Simulation summary

[HSE06+D3(BJ)] CrSiTe3 (space group R-3), uniaxially strained by +2.4% along [1-100], zero transverse strain: maximum local spin moment = 3.384 μB; vs measured: unstrained CrSiTe3 (layered rhombohedral, R-3): ordered moment = 2.86 μB (single crystal, for Cr, 2 K, dc magnetization)